First-principles data

r²SCAN predicts that HfWN2 in P-6 (+1.6% biaxial strain in the (10-10) plane) has an average DOS within approximately ±0.4 eV of the Fermi level of 0.167 states/eV per atom, a strain energy per atom of 10.58 meV per atom and a mean biaxial stress (tension positive) of 9.154 GPa.
r²SCAN gives PtTi2SiGe in Cmmm, No. 65 (remark: doubtful: the average over energy may be far from the value at the Fermi level itself, and can even change the other way) an average DOS within approximately ±0.4 eV of the Fermi level of 0.600 states/eV per atom.
BEEF-vdW gives AuPd2Fe in P4/mmm, No. 123 (spins up-up-down) an average DOS within approximately ±0.4 eV of the Fermi level of 0.860 states/eV per atom, a spin polarisation near the Fermi level of -16.06 %, a largest local spin magnetic moment μ_spin of 3.155 Bohr magnetons and a total energy with respect to the ferromagnetically initialised state of 90.59 meV per Fe atom.
HSE gives Zn4Pd4La3 in Immm, No. 71 an average DOS within approximately ±0.4 eV of the Fermi level of 0.442 states/eV per atom.
LDA predicts that Mo2WO8 in P-3m1, No. 164 (+3% biaxial strain in the (001) plane, other dimensions held) has an average DOS within approximately ±0.4 eV of the Fermi level of 0.311 states/eV per atom.
HSE06+D3(BJ) predicts that W3NbSe7Te in P3m1, No. 156 has an average DOS within approximately ±0.4 eV of the Fermi level of 0.229 states/eV per atom.
r2SCAN-L predicts that AuCuAgI2Br2 in Aem2, No. 39 has an average DOS within approximately ±0.4 eV of the Fermi level of 0.845 states/eV per atom.
GGA-PBEsol predicts that TiPdGe in Pnma (-0.5% uniaxial strain along [001]) (remark: doubtful: the average over energy may be far from the value at the Fermi level itself, and can even change the other way) has an average DOS within approximately ±0.4 eV of the Fermi level of 0.467 states/eV per atom.
rMS-RPBEl gives ZnMn3C2 in P6_3/mmc, No. 194 (no spin) an average DOS within approximately ±0.4 eV of the Fermi level of 1.105 states/eV per atom.
rev-vdW-DF2 gives Ti4S6SeTe in P3m1, No. 156 an average DOS within approximately ±0.4 eV of the Fermi level of 0.386 states/eV per atom.
HSE predicts that orthorhombic Ni2Si has an average DOS within approximately ±0.4 eV of the Fermi level of 0.263 states/eV per atom.
r2SCAN+rVV10 gives Ga3B4N4P3 in R3m, No. 160 (at 4.5 GPa) an average DOS within approximately ±0.4 eV of the Fermi level of 0.092 states/eV per atom.
SCAN+rVV10 gives Sr4Ca4Mg3Ag in P1 (at 4 GPa) (remark: doubtful: the cells may differ in a second way, such as a distortion that only some of them made, so their differences needn't come from the stated change) an average DOS within approximately ±0.4 eV of the Fermi level of 0.870 states/eV per atom.
mBEEF predicts that Zn12Mo in Im-3, No. 204 has an average DOS within approximately ±0.4 eV of the Fermi level of 0.300 states/eV per atom.
HSE predicts that Ga4Rh6NbTi in Cmmm, No. 65 has an average DOS within approximately ±0.4 eV of the Fermi level of 0.320 states/eV per atom.
WC gives Pd4MnSc5 in P4/mmm, No. 123 (no spin) an average DOS within approximately ±0.4 eV of the Fermi level of 0.879 states/eV per atom.
GFN1-xTB (tight binding) gives Sn2Si11C in Imm2, No. 44 an average DOS within approximately ±0.4 eV of the Fermi level of 0.132 states/eV per atom.
r2SCAN+rVV10 predicts that Pb2W2S5Se3 in P3m1, No. 156 (at 1.5 GPa) has an average DOS within approximately ±0.4 eV of the Fermi level of 0.397 states/eV per atom.
HSE gives W4TiSe10 in P-3m1, No. 164 an average DOS within approximately ±0.4 eV of the Fermi level of 0.310 states/eV per atom.
GGA-PBEsol predicts that InCuSbSe4 in Imma, No. 74 has an average DOS within approximately ±0.4 eV of the Fermi level of 0.383 states/eV per atom, a Hill-averaged shear modulus GH of 19.76 GPa, a Young's modulus (Voigt–Reuss–Hill average) of 53.88 GPa, a Poisson's ratio (Voigt–Reuss–Hill average) of 0.364, a polycrystalline longitudinal elastic wave velocity vl of 3.899 km/s and a transverse acoustic velocity vT in polycrystalline form of 1.804 km/s.
MGGAC predicts that VTiO4 in I4_1md, No. 109 (+2% uniaxial strain along [100]) has an average DOS within approximately ±0.4 eV of the Fermi level of 0.178 states/eV per atom, a spin polarisation near the Fermi level of 99.91 % and a largest local spin magnetic moment μ_spin of 1.146 Bohr magnetons.
r²SCAN predicts that Ir2ScHf in P4_2/mmc, No. 131 (remark: doubtful: the cells may differ in a second way, such as a distortion that only some of them made, so their differences needn't come from the stated change) has an average DOS within approximately ±0.4 eV of the Fermi level of 0.664 states/eV per atom.
r2SCAN+rVV10+SOC predicts that Mn4Ti6ZrHf in I4/mmm, No. 139 (at 5 GPa) (remark: doubtful: the average over energy may be far from the value at the Fermi level itself, and can even change the other way) has an average DOS within approximately ±0.4 eV of the Fermi level of 1.080 states/eV per atom.
GAM predicts that Fe3Sr2O3S2 in Pbam, No. 55 has an average DOS within approximately ±0.4 eV of the Fermi level of 0.396 states/eV per atom, a spin polarisation near the Fermi level of -73.87 % and a largest local spin magnetic moment μ_spin of 3.484 Bohr magnetons. As measured, it has an ordered moment of 3.6 μB (for Fe, 2 K, neutron powder diffraction).